DFT results

* MgCdSe2(11-20) (space group P3m1), film thickness 4.3 Å: HSE06@PBE calculated direct gap E_g,dir 3.381 eV
* Sn2S3Se (space group Pm), nanosheet, 4L: HSE06 calculated direct gap E_g,dir 1.600 eV
* GeSb2Se2Te2 (space group R3m): HSEsol calculated direct gap E_g,dir 0.621 eV
* 2H-SnS2 (space group P-3m1), sheet, 2 layers: HSE06 calculated direct gap E_g,dir 2.568 eV [lab value: bulk SnS2 (P-3m1): smallest direct gap 2.88 eV (optical measurement)]
* Ga2TeSe (space group Cm), nanosheet, 2L: HSE06@PBE calculated direct gap E_g,dir 1.945 eV [lab value: GaTe0.5Se0.5 (alloy, monoclinic, C2/m): band gap 1.8 eV (nanostructure, photoluminescence)]
* Cd3ZnSe2Te2 (space group Cm): HSE06@PBE calculated direct gap E_g,dir 1.097 eV
* InGaN2(010) (space group Pmc21), film thickness 17.5 Å: PBE0@PBE calculated direct gap E_g,dir 2.089 eV [lab value: In0.5Ga0.5N (alloy, wurtzite, P63mc): band gap 1.75 eV (film, 295 K, optical absorption)]
* InGaAl2N4(100) (space group I-4), film thickness 4.5 Å: LDA calculated direct gap E_g,dir 0.870 eV